Task: estimate the vdW-DF2 result for the (100) surface of LaFeSn3 (I4mm) (9.3 Å film).
Answer: magnetic moment 0.25 μB per atom

Task: estimate the r²SCAN result for the (100) surface of CeKSe4 (P4/nbm) (9.4 Å thick).
Answer: magnetic moment 0.17 μB per atom

Task: estimate the r²SCAN result for a (100) thin film of ordered Hf0.5Ti0.5VO4 (slab thickness of about 10 Å, indexed in the ordered cell, O atoms nearest the surface replaced with Se).
Answer: magnetic moment 0.22 μB per atom

Task: estimate the r²SCAN result for the (100) surface of Mn2La3N5 (Immm) (7.2 Å thick) (remark: not the ground state).
Answer: magnetic moment 0.61 μB per atom

Task: estimate the GGA-PBEsol result for the (100) surface of Ni4Pd (I4/mmm) (8.9 Å thick).
Answer: magnetic moment 0.62 μB per atom

Q: What does PBEsol+SOC give for the (110) surface of Co2RhFe3 (P4/mmm) (4.0 Å thick)?
A: The magnetic moment is 2.18 μB per atom.

Q: What does GGA-PBEsol give for the (11-20) surface of PrAlO3 (R-3c) (5.3 Å film)?
A: The magnetic moment is 0.40 μB per atom.

Q: What does r2SCAN-L give for UPt3 (P63/mmc)?
A: The magnetic moment is 0.06 μB per atom.

Task: estimate the r²SCAN result for Al2NiTb (Cmcm).
Answer: magnetic moment 1.56 μB per atom
In experiments on it, the saturation moment per atom is 1.755 μB (polycrystal, 2 K, isothermal magnetization).

Task: estimate the r²SCAN result for the (100) surface of RhMgSr2O6 (I4/m) (8.3 Å thick) (remark: not the ground state).
Answer: magnetic moment 0.30 μB per atom

Q: What does r²SCAN give for L21 InAu2Pr?
A: The magnetic moment is 0.59 μB per atom.

Q: What does HSE give for Al2CoIr (P4/mmm)?
A: The magnetic moment is 0.14 μB per atom.

Task: estimate the WC result for NiPd2 (I4/mmm).
Answer: magnetic moment 0.49 μB per atom

Q: What does HISS give for Ni3CoFe (I4mm)?
A: The magnetic moment is 1.48 μB per atom.

Q: What does vdW-DF-cx give for the (001) surface of CrBr2 (P4_2/mnm) (5.6 Å thick)?
A: The magnetic moment is 1.33 μB per atom.

Task: estimate the GGA-PBEsol result for the (001) surface of CoNdGe2 (Cmcm) (4.1 Å thick).
Answer: magnetic moment 0.84 μB per atom